First-principles data

[r²SCAN] α-NbO2 (space group I41/a), -1% biaxial strain in the (001) plane: volume = 11.6 Å³ per atom; vs measured: unstrained NbO2 (I41/a): volume = 11.72 Å³/atom (diffraction)
[TM] Cr2 Si2 Y1 (space group I4/mmm, No. 139), +1% biaxial strain in the (001) plane: volume = 16.2 Å³ per atom
[PBEsol] Cu3AsS4 (space group Pc): volume = 17.8 Å³ per atom; vs measured: Cu3AsS4 (Pmn21): volume = 18.46 Å³/atom (diffraction)
[r²SCAN] cubic germanium monotelluride: volume = 26.7 Å³ per atom; vs measured: volume = 27.27 Å³/atom (diffraction)